{"compound": "ordered PbSnSe0.5S1.5", "space_group": "Cmmm", "system": "uniaxially strained by -0.5% along [001]", "method": "HISS", "volume [Å³/atom]": 26}
{"compound": "W2PtAl3", "space_group": "R-3m", "method": "MACE-MPA-0 (machine-learned potential)", "volume [Å³/atom]": 14}
{"compound": "CuF3", "space_group": "C2/m", "method": "r2SCAN+D3(BJ)", "volume [Å³/atom]": 12}
{"compound": "Zr4RhCo3", "space_group": "P4/mmm", "method": "DFT (PBEsol)", "volume [Å³/atom]": 16}
{"compound": "Ta2Co3Al3", "space_group": "P4mm", "method": "DFT (PBEsol)", "volume [Å³/atom]": 13}
{"compound": "Ba3Ni2O6", "space_group": "I4/mmm", "system": "under biaxial strain of -2.4% in the (100) plane", "method": "MACE-MPA-0 (machine-learned potential)", "volume [Å³/atom]": 16}
{"compound": "Cu4Al", "space_group": "P213", "system": "under biaxial strain of +1% in the (001) plane", "method": "DFT (r2SCAN)", "volume [Å³/atom]": 12}
{"compound": "PtPd5", "space_group": "C2/m", "method": "MACE-MPA-0 (machine-learned potential)", "volume [Å³/atom]": 15}
{"compound": "SrBi2NbO6", "space_group": "R3", "method": "SCAN", "volume [Å³/atom]": 15}
{"compound": "MnFe6Ge6", "space_group": "P6/mmm", "method": "DFT (PBEsol)", "volume [Å³/atom]": 13}
{"compound": "Hf3Zr2WN6", "space_group": "P3m1", "method": "DFT (r2SCAN)", "volume [Å³/atom]": 11}
{"compound": "Y3Ru2In", "space_group": "P4/mmm", "system": "uniaxially strained by +2% along [100]", "method": "DFT (PBEsol)", "volume [Å³/atom]": 21}
{"compound": "SrBi2O6", "space_group": "P-31m", "system": "at 7.5 GPa", "method": "DFT (r2SCAN)", "volume [Å³/atom]": 15, "measured": "SrBi2O6 (P-31m) at ambient pressure: volume 15.77 Å³/atom (diffraction)"}
{"compound": "Sr4NbSb3O14", "space_group": "Cm", "method": "DFT (r2SCAN)", "volume [Å³/atom]": 14}
{"compound": "In2B4P3Sb3", "space_group": "P3m1", "method": "DFT (r2SCAN)", "volume [Å³/atom]": 19}
{"compound": "TiNbN2", "space_group": "P4/mmm", "system": "under biaxial strain of -1.6% in the (001) plane", "method": "DFT (r2SCAN)", "volume [Å³/atom]": 10}
{"compound": "CdHfN2", "space_group": "I41/amd", "method": "DFT (PBEsol)", "volume [Å³/atom]": 13}
{"compound": "Ta2NbW2Mo4", "space_group": "C2/m", "method": "DFT (r2SCAN)", "volume [Å³/atom]": 16}
{"compound": "C4F6", "space_group": "R-3m", "system": "at 1.5 GPa", "method": "HSE06+D3", "volume [Å³/atom]": 12}
{"compound": "Ba2AlO4", "space_group": "I4/mmm", "method": "DFT (r2SCAN)", "volume [Å³/atom]": 15}
{"compound": "Al2Co3", "space_group": "R-3m", "method": "DFT (PBEsol)", "volume [Å³/atom]": 11}
{"compound": "Bi2HfN2S2", "space_group": "I4/mmm", "method": "MACE-MPA-0 (machine-learned potential)", "volume [Å³/atom]": 19}
{"compound": "Pd4NiAgSn2", "space_group": "P4/nmm", "method": "DFT (PBEsol)", "volume [Å³/atom]": 15}
{"compound": "alpha-SnS", "system": "under biaxial strain of +1.6% in the (001) plane", "method": "DFT (PBEsol)", "remark": "doubtful: it relaxed to a cell whose proportions differ from the given one's by over 8%", "volume [Å³/atom]": 24, "measured": "unstrained SnS (Pnma): volume 24.31 Å³/atom (diffraction)"}
{"compound": "PtPdSi2", "space_group": "P21/m", "system": "under biaxial strain of -2% in the (100) plane", "method": "MACE-MPA-0 (machine-learned potential)", "volume [Å³/atom]": 15}
{"compound": "Ca2Ir3Pb", "space_group": "R-3m", "method": "MACE-MPA-0 (machine-learned potential)", "volume [Å³/atom]": 20}
{"compound": "Sr2AgO2I", "space_group": "R-3m", "method": "DFT (PBEsol)", "volume [Å³/atom]": 24}
{"compound": "C8H7BrO2", "space_group": "P-1", "system": "under biaxial strain of +2% in the (001) plane", "method": "r2SCAN+D3(BJ)", "volume [Å³/atom]": 11, "measured": "unstrained C8H7BrO2 (P-1): volume 10.70 Å³/atom (173 K, diffraction)"}
{"compound": "ordered Hf0.5Ti0.5Zr2Si2", "space_group": "P4/m", "system": "under biaxial strain of -1% in the (001) plane", "method": "DFT (PBEsol)", "volume [Å³/atom]": 17}
{"compound": "La2PdCuGe2", "space_group": "P-6m2", "method": "TM", "volume [Å³/atom]": 22}
{"compound": "CuAlF5", "space_group": "Immm", "method": "DFT (r2SCAN)", "volume [Å³/atom]": 11}
{"compound": "La2PdPtGa4Al8", "space_group": "I4/mmm", "method": "DFT (r2SCAN)", "volume [Å³/atom]": 19}